{"formula": "Ba1 Cu2 Ge1 S4", "sg": "I222, #23", "xc": "HSE06", "theoretical band-gap energy [eV]": 1.9, "measured": "Ba1 Cu2 Ge1 S4 (P3121): band gap 2.49 eV (UV-vis diffuse reflectance)"}
{"formula": "ordered GaTe0.5S0.5", "sg": "P-3m1, #164", "case": "P-3m1 order with 17% unlike pairs", "xc": "MACE-MPA-0+D3(BJ) (machine-learned potential)", "V/N [A^3/atom]": 26}
{"formula": "Ag2 Al5 Cu2 Ir1", "sg": "Cm, #8", "xc": "r2SCAN", "enthalpy of formation [eV atom⁻¹]": -0.3}
{"formula": "Al2 As3 In1", "sg": "Imm2, #44", "xc": "LDA", "V/N [A^3/atom]": 24}